HSE06 gives HgCdSeTe [P3m1] a volume of 32.3 Å³/atom.

AM05 predicts that Au3Pd [Fmmm] has a volume of 16.2 Å³/atom.

PET-OMAD-S (machine-learned potential) gives V3Ti2C4 [C2/m] a volume of 10.1 Å³/atom.

WC gives NiAs-type magnesium selenide [P63/mmc] (biaxial ε∥ = +1%, (0001) plane) a volume of 20.7 Å³/atom.

SevenNet-l3i5 (machine-learned potential) predicts that WRe2V3P6 [P-31m] has a volume of 13.4 Å³/atom.

PBEsol predicts that rock salt titanium(III) nitride [Fm-3m] (biaxial ε∥ = -2%, (111) plane) has a volume of 9.1 Å³/atom. In the lab, unstrained TiN (Fm-3m) shows a volume of 9.49 Å³/atom (diffraction).

PBEsol gives Cd3Be2SeS4 [Cm] a volume of 20.4 Å³/atom.

PBEsol gives Ba2SrTi3O9 [P3m1] a volume of 12.4 Å³/atom.

HSE06 gives Al4InCu5 [P4/mmm] a volume of 14.3 Å³/atom.

GFN1-xTB (tight binding) gives Ga4P3As [P-43m] a volume of 22.9 Å³/atom.

PBEsol gives In4Co [Pm-3m] a volume of 23.7 Å³/atom.

optB88-vdW gives AuSrAs [P-6m2] a volume of 25.6 Å³/atom.